Calculated properties

With the learned potential PET-MAD (on structures that it relaxed and DFT didn't), we obtain for F6 Hg4 S1 in Fd3̄m, No. 227 (ion: F, by: vacancy) a vacancy-mediated F migration barrier (MLIP) of 0.25 eV and an activation energy for fluorine migration in all three dimensions by the vacancy mechanism, from a machine-learned interatomic potential of 0.31 eV.
Calculations on Cd1 I2 O6 in C2/c, No. 15 (gap: HSE06, wavelength: 589, thickness: 500) with r²SCAN+rVV10 with independent particles and HSE06's gap, at 589 nm yield a real part of the refractive index at 589 nm (provided the direct gap exceeds the photon energy) of 2.19 and an optical birefringence at λ = 589 nm (provided ħω is below the direct bandgap) of 0.240.
With VASP (PBEsol with hybrid band edges), we obtain for beryllium-doped GaP containing 24 mol% GaAs, with a dopant concentration of 10^17.25 cm⁻³, after growth in 10^−1 bar of hydrogen at 800 °C and anion share 0.4 followed by annealing at 550 °C a log₁₀ of the valence-band hole concentration in cm⁻³ of 17.22, an E_A − E_V of 0.0347 eV and a dopant supersaturation of -0.896 eV.
When KZnF3 (Pm-3m) is measured, the volume is 13.29 Å³/atom (diffraction). With r²SCAN+rVV10, we obtain for perovskite KZnF₃ a cell volume per atom of 13 Å^3/atom.
With HSE06, we obtain for the lithium mercury cadmium chloride Li₈HgCd₃Cl₁₆ in Pm, No. 6 a calculated minimum direct band gap of 3.76 eV.
Calculations on the (100) surface of BaTaO3 in Pm-3m with r2SCAN yield an E_vac − E_F of 1.9 eV.
Calculations on Ba2AuScO6 in Fm-3m with r2SCAN yield a ΔE_f of -2.3 eV atom⁻¹.
With r2SCAN, we obtain for B1 C3 P1 Si3 in P3m1, No. 156 a cohesive energy per atom of 6.07 eV atom⁻¹.
Calculations on Ba2TeI2 in P-3m1 with HSE06 yield a calculated minimum direct band gap of 3.63 eV.
With HSE (25% exact exchange, 33% in cubic BN) defect energies in mass action, we obtain for B-doped diamond (C) with a dopant concentration of 10^19.7 cm⁻³, annealed at 700 °C after growth at 1700 °C and a hydrogen pressure of 10^−1 bar (remark: hydrogen from H2 or its compound with the anion, whichever gives it the lower chemical potential; in holes, at the solubility limit) a common logarithm of the doping limit per cubic centimetre of 18.43.
Calculations on wolframite-type MgWO4 in P2/c (ion: Cu, by: interstitial) with the learned potential PET-MAD (on structures that it relaxed and DFT didn't) yield a Cu interstitial migration energy E_m (machine learning interatomic potential) of 0.39 eV and a MLIP copper interstitial migration energy for three-dimensional diffusion of 1.22 eV.
Calculations on the actinium nickel germanide AcNiGe in P4/nmm, No. 129 with r2SCAN yield a cell volume per atom of 23 Å^3/atom.
Calculations on a hydrogen interstitial defect in rubidium lanthanum vanadium oxide RbLaV₂O₇ in Amm2, No. 38 with the study of a defect in HSE06 (on r²SCAN's structures) yield a HSE06 donor level of H_i below the conduction band minimum of 0.63 eV, a HSE06 defect acceptor level above the VBM of 2.32 eV and a deepest defect level from the nearest band edge (HSE06) of 0.63 eV.
Calculations on ThNi intermetallic in I4₁/amd, No. 141 with PBE yield a total magnetic moment per atom of 0.0 μB per atom.
Calculations on the sodium silver oxide Na₃AgO₂ in Ibam, No. 72 with r2SCAN yield a r2SCAN-calculated ε_inf of 3.74.
With r2SCAN, we obtain for the zirconium palladium hydride Zr₄Pd₁₂H in P3m1, No. 156 (spin polarization neglected) a ΔE_f of -0.8 eV atom⁻¹.